crystal; space group; system; measured; method; remark; result
lutetium oxyselenide; P6_3/mmc; neutral O self-interstitial (O_i), 30-atom cell; -; hybrid DFT (HSE06); -; "theoretical widest gap near the Fermi level 2.431 eV; theoretical gap between filled and empty levels 2.431 eV"
mercury phosphide HgP2; Cm; Sb substitutional on P (Sb_P) (site 2 of 2), 1 in 24; -; HSE06+D3(BJ); -; "theoretical widest gap near the Fermi level 0.641 eV; theoretical gap between filled and empty levels 0.641 eV"
cesium potassium iridium bromide Cs2KIrBr6; Fm-3m; Pd substitutional on Ir (Pd_Ir), 1 in 4; -; SCAN0; doubtful; "theoretical widest gap near the Fermi level 1.383 eV; theoretical gap between filled and empty levels 1.383 eV"
BeZnSe2; Pna21; Bi substituting for Se (site 1 of 2), 1 in 16; -; GW (G0W0@r2SCAN); -; "theoretical widest gap near the Fermi level 1.904 eV; theoretical gap between filled and empty levels 0.891 eV"
lithium actinium iron oxide LiAc2FeO6; Fm-3m; neutral Li on the Fe site (Li_Fe), 40-atom cell; -; HISS; "not the ground state; doubtful"; theoretical widest gap near the Fermi level 1.179 eV
Zn2AcPN4; I-42m; neutral Zn vacancy (V_Zn), 32-atom cell; -; DD-r2SCANH; doubtful: the moment doesn't fit the electron count, so bands are partly filled on this k-mesh; "theoretical widest gap near the Fermi level 2.771 eV; theoretical gap between filled and empty levels 0.000 eV; net spin moment of the cell 1.75 μB; largest spin moment on one atom 0.123 μB"
wolframite-type nickel(II) molybdate; -; Pb substitutional on Ni (Pb_Ni), 1 in 4; undoped NiMoO4 (P2/c): band gap = 1.7 eV (polycrystal, 295 K, optical reflectance edge); hybrid DFT (HSE06); not the ground state; "theoretical widest gap near the Fermi level 2.252 eV; theoretical gap between filled and empty levels 2.252 eV; net spin moment of the cell 6 μB; largest spin moment on one atom 1.770 μB"
MgBaSiS4; P2_1/m; -; -; EV93; -; "theoretical widest gap near the Fermi level 2.889 eV; theoretical gap between filled and empty levels 2.889 eV"
cesium calcium cadmium sulfide Cs2CaCd2S4; C2/m; neutral Cd vacancy (V_Cd), 36-atom cell; -; DFT-PBEsol; doubtful: it relaxed to a cell whose proportions differ from the given one's by over 8%; "theoretical widest gap near the Fermi level 2.159 eV; theoretical gap between filled and empty levels 0.000 eV"
Ni3Se4O10Cl2; C2/m; -; -; hybrid DFT (HSE06); not the ground state; "theoretical widest gap near the Fermi level 4.487 eV; theoretical gap between filled and empty levels 4.487 eV; largest spin moment on one atom 1.748 μB"
Zn5CdS5Se; Cm; -; -; DFT (r2SCAN); -; "theoretical widest gap near the Fermi level 1.925 eV; theoretical gap between filled and empty levels 1.925 eV"
chromium dinitride; P6_3/mmc; -; -; HISS; -; "theoretical widest gap near the Fermi level 0.259 eV; theoretical gap between filled and empty levels 0.259 eV"
indium gallium aluminum arsenide In2GaAl3As6; P3m1; -; -; DFT (LDA); -; "theoretical widest gap near the Fermi level 0.270 eV; theoretical gap between filled and empty levels 0.270 eV"
ordered ZnSiP1.5As0.5; C2; Sb substitutional on As (Sb_As), 1 in 4; -; DFT (r2SCAN); -; "theoretical widest gap near the Fermi level 1.399 eV; theoretical gap between filled and empty levels 1.399 eV"
copper(II) molybdate-III; -; Co substitutional on Cu (Co_Cu), 1 in 4; -; HISS; "not the ground state; doubtful"; theoretical widest gap near the Fermi level 3.076 eV
FeB4O7; Cmcm; Al substitutional on Fe (Al_Fe), 1 in 4; -; DFT (r2SCAN); doubtful: the run may have ended in a false, metastable or unconverged electronic or spin state; "theoretical widest gap near the Fermi level 1.317 eV; theoretical gap between filled and empty levels 0.000 eV"
Ba4HfO6; R-3c; -; -; OFR2; -; "theoretical widest gap near the Fermi level 3.143 eV; theoretical gap between filled and empty levels 3.143 eV"
ordered InGa0.5Al0.5O3; P1; -; -; HSE06@PBE; -; "theoretical widest gap near the Fermi level 2.995 eV; theoretical gap between filled and empty levels 2.995 eV"
hafnium lead oxide HfPb11O16; C222; -; -; DFT-PBEsol; -; "theoretical widest gap near the Fermi level 1.196 eV; theoretical gap between filled and empty levels 1.196 eV"
SnZrS3Se; Imm2; Pb substitutional on Sn (Pb_Sn), 1 in 4; -; hybrid DFT (HSE06); -; "theoretical widest gap near the Fermi level 0.504 eV; theoretical gap between filled and empty levels 0.504 eV"
Zn3Cd3SSe5; P3m1; neutral Se vacancy (V_Se) (site 2 of 5), 36-atom cell; -; hybrid DFT (HSE06); doubtful; theoretical widest gap near the Fermi level 1.622 eV
AlAgSe2O8; C2/m; S substitutional on Se (S_Se), 1 in 8; -; hybrid DFT (HSE06); -; "theoretical widest gap near the Fermi level 3.889 eV; theoretical gap between filled and empty levels 3.889 eV"
ilmenite cadmium metastannate; R-3; -; band gap = 3.07 eV (ilmenite); r2SCAN+rVV10; -; "theoretical widest gap near the Fermi level 1.802 eV; theoretical gap between filled and empty levels 1.802 eV"
barium copper oxide BaCu2O2; I4_1/amd; -; -; hybrid DFT (HSE06); -; "theoretical widest gap near the Fermi level 2.619 eV; theoretical gap between filled and empty levels 2.619 eV"
Al8PAs5Sb2; Cm; neutral Al vacancy (site 5 of 8), 32-atom cell; -; BEEF-vdW; -; "theoretical widest gap near the Fermi level 0.423 eV; theoretical gap between filled and empty levels 0.000 eV"
Cd2HgZnTe4; Amm2; Se substituting for Te (next to 2 Cd and 2 Hg), 1 in 16; -; GW (G0W0@r2SCAN); -; "theoretical widest gap near the Fermi level 0.922 eV; theoretical gap between filled and empty levels 0.922 eV"
Sr2OTe; Cmcm; Sb substitutional on Te (Sb_Te), 1 in 8; -; DFT-PBEsol; doubtful: the moment doesn't fit the electron count, so bands are partly filled on this k-mesh; "theoretical widest gap near the Fermi level 0.823 eV; theoretical gap between filled and empty levels 0.000 eV"
YScGa2N4; P2/m; -; -; hybrid DFT (HSE06); -; "theoretical widest gap near the Fermi level 2.544 eV; theoretical gap between filled and empty levels 2.544 eV"
gold indium telluride AuInTe2; P2_1; Se substitutional on Te (Se_Te) (4-fold site), 1 in 16; -; DFT-PBEsol; -; "theoretical widest gap near the Fermi level 0.260 eV; theoretical gap between filled and empty levels 0.260 eV"
WMo3Se4Te4; -; sheet; -; DFT-PBEsol; -; "theoretical widest gap near the Fermi level 1.389 eV; theoretical gap between filled and empty levels 1.389 eV"
diindium tritelluride; Cm; -; In2Te3 (F-43m): band gap = 1.0 eV (298 K); M11; -; "theoretical widest gap near the Fermi level 5.279 eV; theoretical gap between filled and empty levels 5.279 eV"
Cu3K2Se4O12; P-1; -; -; hybrid DFT (HSE06); doubtful; theoretical widest gap near the Fermi level 3.264 eV